Calculated properties

Sc5Co4Ga in P4/mmm | r2SCAN | volume per atom: 16.2 A^3/atom
C13H6F4I2N2S in P-1 | r2SCAN+rVV10 | volume per atom: 13.6 A^3/atom
ordered LaSb0.25P0.75 in Pmmm | r2SCAN+rVV10 | volume per atom: 29.5 A^3/atom
FeNi5Rh4 in C2/m | r2SCAN | volume per atom: 12.2 A^3/atom
Ca3Cl2S2 in C2/m | r2SCAN+rVV10 | volume per atom: 26.2 A^3/atom
Ca3MgSr2 in Cmmm | r2SCAN | volume per atom: 43.3 A^3/atom
ErPrS3 in P21/m | r2SCAN | volume per atom: 23.2 A^3/atom
As2Se3SiY6 in C2/m | r2SCAN | volume per atom: 24.5 A^3/atom
Li3CmBi2 in P-3m1 | r2SCAN | volume per atom: 23.4 A^3/atom
TiTa4B6 in Cmmm | r2SCAN | volume per atom: 10.5 A^3/atom
Co5PtSe12 in C2/m | r2SCAN+rVV10 | volume per atom: 18.7 A^3/atom
KTl2Br4 in P2/m | r2SCAN+rVV10 | volume per atom: 39.2 A^3/atom
Ag2GeSe4Y in Cm | r2SCAN | volume per atom: 23.0 A^3/atom
Nd2OsO5 in I4/m | r2SCAN | volume per atom: 14.4 A^3/atom
AtH4P in P4/nmm | r2SCAN+rVV10 | volume per atom: 15.9 A^3/atom
Ge2Sr3 in P4/mbm | r2SCAN | volume per atom: 32.3 A^3/atom
As5BaNi9 in P63/mmc | r2SCAN | volume per atom: 14.5 A^3/atom
Ge2Ni in Pnnm | r2SCAN | volume per atom: 15.3 A^3/atom
MoTa6W2 in C2/m | r2SCAN | volume per atom: 17.2 A^3/atom
Pb6LaO7Cl in C2/m | r2SCAN+rVV10 | volume per atom: 20.5 A^3/atom; vs experimental value: volume = 20.70 Å³/atom (293 K, diffraction)
NiWO(PO4)2 in Pnma | r2SCAN+U | volume per atom: 13.2 A^3/atom
ScTiS in P4/nmm | r2SCAN | volume per atom: 18.2 A^3/atom
CrKTe3Zn in P21/m | r2SCAN+rVV10 | volume per atom: 29.5 A^3/atom
Na2Yb2B2TeO10 in P21/c | r2SCAN | volume per atom: 11.7 A^3/atom; vs experimental value: volume = 11.72 Å³/atom (293 K, diffraction)
Rb3CePu2O9 in Cm | r2SCAN+U | volume per atom: 16.6 A^3/atom
KMgPdCl6 in C2 | r2SCAN+rVV10 | volume per atom: 26.4 A^3/atom
AgCaCl4Li in Imma | r2SCAN | volume per atom: 24.1 A^3/atom
Ge3Ir2Ni in R-3c | r2SCAN | volume per atom: 15.6 A^3/atom
AsO4V in P21/c | r2SCAN | volume per atom: 11.6 A^3/atom
CrKO7P2 in P21/c | r2SCAN+U | volume per atom: 13.0 A^3/atom
Cu4NiSc5 in P4/mmm | r2SCAN | volume per atom: 16.7 A^3/atom
Cl5Pu2Rb in I4/mcm | r2SCAN+U | volume per atom: 28.2 A^3/atom